DFT results

| Crystal | Symmetry | System | Method | Remark | Result | experiment |
|---|---|---|---|---|---|---|
| Mg2ZrTiO6 | P4/mmm | - | DFT (PBE) | doubtful | orientationally averaged effective hole mass (harmonic average) 1.698 m_0 | - |
| Al6Ni2Co | P-3m1, trigonal | - | SevenNet-0 (machine-learned potential) | - | G_Hill 42.88 GPa; Young's modulus (Voigt–Reuss–Hill average) 115.9 GPa; single-crystal elastic constant C11 186.5 GPa; single-crystal elastic constant C12 100.8 GPa; single-crystal elastic constant C13 103.7 GPa; single-crystal elastic constant C33 182.8 GPa | - |
| NbLiS3 | R-3c, rhombohedral | - | r2SCAN meta-GGA | doubtful: it includes the strain energy of another functional's geometry | heat of formation -1.02 eV atom⁻¹ | - |
| AuCuSnIn | P3m1 | - | PET-MAD-S 1.6 (machine-learned potential) | - | bulk modulus B 80 GPa | - |
| BP (boron monophosphide) | R3m, rhombohedral | - | rVV10 | - | G_Hill 43.84 GPa; Young's modulus (Voigt–Reuss–Hill average) 108.2 GPa; single-crystal elastic constant C11 389.6 GPa; single-crystal elastic constant C12 102.2 GPa; single-crystal elastic constant C13 -0.57 GPa | BP (F-43m): shear modulus = 136 GPa, Young's modulus = 362 GPa (polycrystal, nanoindentation) |
| ordered Ge0.25Si0.75 | R3m, rhombohedral | - | GW (G0W0 from PBE) | - | calculated smallest direct gap 1.793 eV | - |
| PbGe | P-3m1 | - | r2SCAN meta-GGA | - | D(E) averaged from about 0.2 eV below to about 0.2 eV above EF 0.127 states/eV per atom | - |
| RbOH (rubidium hydroxide) | Cmcm, orthorhombic | - | revPBE | - | lowest Γ-point phonon frequency excluding acoustic modes (imaginary reported as negative) 55.55 cm-1 | - |
| PbCa | P4/mmm, tetragonal | - | DFT (PBEsol) | - | heat of formation -0.58 eV atom⁻¹ | formation enthalpy = -28.6 kcal/mol, or -0.62 eV/atom (298 K) |
| SnNb3Zr3Sb | R3, rhombohedral | +2.25% shear strain between [1-100] and [0001] | DFT (PBEsol) | - | calculated band gap 0.00 eV | - |
| AlHf | P-6m2, hexagonal | +2% uniaxial strain along [1-100] | vdW-DF-cx | - | D(E) averaged from about 0.2 eV below to about 0.2 eV above EF 1.078 states/eV per atom; average Fermi velocity 3.759 10⁵ m/s; ΔE vs. the undeformed cell 1.542 meV per atom; applied uniaxial stress (σ > 0 for tension) 1.467 GPa | - |
| ordered Sn0.5Ge0.5Si2N4 | Pm, monoclinic | -2% biaxial strain in the (001) plane | PET-OMat-S (machine-learned potential) | - | ΔE vs. the undeformed cell 9.559 meV per atom; mean in-plane stress σ∥ (positive = tensile) -6.612 GPa | - |
| BN (boron nitride) | F-43m, cubic | at 4.5 GPa | DFT (PBE) | - | a 3.611 Å; mass per unit volume 3.500 g/cm³; ⟨dNN⟩ 1.564 Å; mean distance d_avg of the 4 nearest atoms from the B site 1.564 Å | BN (zincblende, F-43m) at ambient pressure: a = 3.62 Å (298 K), density = 3.49 g/cm³ (ceramic, sintered compact) |
| ordered In0.5Al0.5N | Pna2_1, orthorhombic | - | r2SCAN meta-GGA | doubtful: it includes the strain energy of another functional's geometry | total energy with respect to the P3m1 structure -120.5 meV per atom | - |
| MgSn5O6 | P4mm, tetragonal | - | PBE0@PBE | - | calculated band gap 1.53 eV | - |
| Sn2PbBaO6 | P4/mmm, tetragonal | +1.2% shear strain between [100] and [001] | MACE-MPA-0 (machine-learned potential) | - | ΔE vs. the undeformed cell 0.499 meV per atom; shear stress σs 0.930 GPa | - |
| Co (cobalt metal) | Fmmm, orthorhombic | - | DFT (PBE) | not the ground state | magnetic moment 0.00 μB/atom | Co (close-packed): saturation moment per atom = 1.7 μB |
| TiIn3N4 | Pm-3m | - | GFN1-xTB (tight binding) | - | volume 12.0 Å^3/atom | - |
| In3LiO2 | R-3m, rhombohedral | - | DFT-LDA | - | volume 18.8 Å^3/atom | - |
| GaB3N3As | Cm, monoclinic | - | HSE06@PBE | - | calculated smallest direct gap 1.305 eV | - |
| ordered WS0.5Se1.5 | P3m1, trigonal | - | PET-OMat-S (machine-learned potential) | doubtful: it includes the strain energy of another functional's geometry | heat of formation -0.60 eV atom⁻¹ | - |
| ordered Si0.5Ge0.5ZrO4 | Pmm2, orthorhombic | - | DFT (PBE) | doubtful: it includes the strain energy of another functional's geometry | heat of formation -2.40 eV atom⁻¹ | - |
| ordered In0.5Ga0.5Se0.5Te0.5 | P3m1, trigonal | - | PBE+D3(BJ) | - | heat of formation -0.37 eV atom⁻¹ | - |
| ScTaCO | P-6m2 | - | WC | doubtful: it includes the strain energy of another functional's geometry | heat of formation -1.58 eV atom⁻¹ | - |